{"compound": "SiWO5", "space_group": "Pm", "system": "+1.5% biaxial strain in the (001) plane", "method": "GLLB-SC", "remark": "doubtful", "CBM effective mass [m₀]": 1.56}
{"compound": "ordered MoS0.5Se1.5", "space_group": "P-3m1", "system": "+0.8% biaxial strain in the (0001) plane", "method": "GFN1-xTB (tight binding)", "remark": "doubtful: it relaxed to a cell whose proportions differ from the given one's by over 8%", "atomic volume [Å³ per atom]": 20.0}
{"compound": "SiO2", "space_group": "Ima2", "method": "GGA-PBEsol", "longest O–X distance (X = first-shell neighbor) [Å]": 1.624}
{"compound": "WMo6", "space_group": "R-3", "system": "-3% biaxial strain in the (0001) plane", "method": "EAM (force field)", "atomic volume [Å³ per atom]": 15.2}
{"compound": "Sr2HfRuO6", "space_group": "C2/m", "system": "+1% biaxial strain in the (100) plane, other dimensions held", "method": "GGA-PBEsol", "net magnetic moment μ [μB/atom]": 0.20}
{"compound": "ordered BeI1.25Br0.75", "space_group": "P1", "system": "at 1.5 GPa", "method": "PBE+D3(BJ)", "CBM effective mass [m₀]": 0.48}
{"compound": "Pd2RuIrGe2", "space_group": "P-6m2", "method": "SevenNet-l3i5 (machine-learned potential)", "elastic tensor component C11 [GPa]": 245.2, "elastic tensor component C12 [GPa]": 247.5, "elastic tensor component C13 [GPa]": 173.2, "elastic tensor component C33 [GPa]": 316.0, "elastic tensor component C44 [GPa]": 4.50}
{"compound": "ZrTiCl8", "space_group": "P2", "system": "+1% biaxial strain in the (001) plane", "method": "PBE+D3(BJ)", "calculated band gap [eV]": 2.44}
{"compound": "HoDy2Ni", "space_group": "Pnma", "method": "GGA-PBE", "atomic volume [Å³ per atom]": 25.6}
{"compound": "Ba2YTaO6", "space_group": "Fm-3m", "method": "HSE", "calculated band gap [eV]": 4.97, "experimental value": "band gap 4.6 eV (powder, diffuse reflectance)"}
{"compound": "Si3Ge2Sn", "space_group": "P3m1", "system": "-0.5% biaxial strain in the (0001) plane", "method": "GFN1-xTB (tight binding)", "energy relative to the unstrained structure [meV atom⁻¹]": 0.538, "mean in-plane stress σ∥ (positive = tensile) [GPa]": -0.683}
{"compound": "Ba2PrSbO6", "space_group": "Fm-3m", "system": "+1.6% biaxial strain in the (110) plane", "method": "GGA-PBEsol", "remark": "doubtful: the average over energy may be far from the value at the Fermi level itself, and can even change the other way", "near-Fermi-level density of states (DOS, window half-width ≈ 0.2 eV) [states/eV per atom]": 0.576}
{"compound": "GaAl2Sb3", "space_group": "Imm2", "system": "+0.75% uniaxial strain along [010]", "method": "MACE-MPA-0 (machine-learned potential)", "energy relative to the unstrained structure [meV atom⁻¹]": 0.360, "σ (uniaxial, tension positive) [GPa]": 0.513}
{"compound": "MoN", "space_group": "P63/mmc", "method": "LDA", "remark": "without LO-TO splitting", "top zone-centre optical mode [cm⁻¹]": 628}
{"compound": "NbNiAl2", "space_group": "I-4m2", "system": "-1.5% biaxial strain in the (001) plane", "method": "GGA-PBEsol", "near-Fermi-level density of states (DOS, window half-width ≈ 0.2 eV) [states/eV per atom]": 0.844, "energy relative to the unstrained structure [meV atom⁻¹]": 4.608, "mean in-plane stress σ∥ (positive = tensile) [GPa]": -3.457}
{"compound": "YLuSi2O7", "space_group": "C2", "method": "r²SCAN", "calculated band gap [eV]": 5.39}
{"compound": "KLuHf2O6", "space_group": "Pmm2", "method": "GGA-PBE", "remark": "doubtful: it includes the strain energy of another functional's geometry", "ΔEf [eV/atom]": -3.22}
{"compound": "Cs3NbO8", "space_group": "I-42m", "method": "GGA-PBEsol", "remark": "without LO-TO splitting", "top zone-centre optical mode [cm⁻¹]": 909, "experimental value": "highest zone-centre phonon 835 cm⁻¹ (powder, room-temperature Raman)"}
{"compound": "CoZnOSe", "space_group": "P3m1", "system": "on the lattice of CoZnOS", "method": "PBE+U", "calculated band gap [eV]": 0.00}
{"compound": "ordered Ge0.5Si0.5O2", "space_group": "P63", "method": "rigid-ion Morse (force field)", "remark": "doubtful", "atomic volume [Å³ per atom]": 18.9}
{"compound": "La2FeSiO6", "space_group": "P-1", "method": "SevenNet-l3i5 (machine-learned potential)", "remark": "not the ground state", "bulk modulus K [GPa]": 152}
{"compound": "PtPdSi2", "space_group": "Pmn21", "method": "GGA-PBEsol", "density [g/cc]": 10.04, "mean NN distance [Å]": 2.428, "unit cell dimension a [Å]": 3.539, "lattice parameter b [Å]": 5.563, "unit-cell parameter c [Å]": 6.008, "mean bond length between the Pd site and its 10 nearest neighbours [Å]": 2.662}
{"compound": "VPtTe4", "space_group": "P2/m", "system": "at 6 GPa", "method": "r2SCAN+rVV10", "near-Fermi-level density of states (DOS, window half-width ≈ 0.2 eV) [states/eV per atom]": 0.404, "spin polarization P close to the Fermi level [%]": 24.80, "maximum spin magnetic moment on a single atom [Bohr magnetons]": 1.804}
{"compound": "MnTe", "space_group": "P63/mmc", "system": "-1% uniaxial strain along [11-20]", "method": "GGA-PBEsol", "remark": "not the ground state; doubtful", "net magnetic moment μ [μB/atom]": 1.84}
{"compound": "SnO2", "space_group": "Imma", "method": "HSE06@PBE", "calculated band gap [eV]": 3.48, "experimental value": "SnO2 (rutile, P42/mnm): band gap 3.8 eV (powder, UV-vis-NIR diffuse reflectance)"}
{"compound": "δ-GaSe", "space_group": "P63mc", "method": "PBE+D3", "atomic volume [Å³ per atom]": 25.2, "experimental value": "volume 24.41 Å³/atom (diffraction)"}
{"compound": "pyrochlore La2Zr2O7", "system": "-2% uniaxial strain along [110]", "method": "PET-MAD-S 1.6 (machine-learned potential)", "atomic volume [Å³ per atom]": 14.2, "experimental value": "unstrained La2Zr2O7 (Fd-3m): volume 14.35 Å³/atom (diffraction)"}
{"compound": "spinel LiV2O4", "system": "+0.75% biaxial strain in the (001) plane", "method": "CHGNet 0.3.0 (machine-learned potential)", "atomic volume [Å³ per atom]": 10.7, "experimental value": "unstrained LiV2O4 (Fd-3m): volume 10.00 Å³/atom (295 K, diffraction)"}
{"compound": "beta-GaN", "method": "PET-OMAD-S (machine-learned potential)", "remark": "without LO-TO splitting", "top zone-centre optical mode [cm⁻¹]": 530, "experimental value": "highest zone-centre phonon 552 cm⁻¹"}
{"compound": "stannite Cu2CoSiS4", "method": "GGA-PBEsol", "remark": "not the ground state; doubtful: it includes the strain energy of another functional's geometry", "ΔEf [eV/atom]": -0.41}
{"compound": "Li2TaNbO6", "space_group": "Fm-3m", "method": "GGA-PBE", "remark": "doubtful", "CBM effective mass [m₀]": 0.41}
{"compound": "PtMoSi", "space_group": "P-62m", "system": "at 3 GPa", "method": "GGA-PBEsol", "atomic volume [Å³ per atom]": 14.3}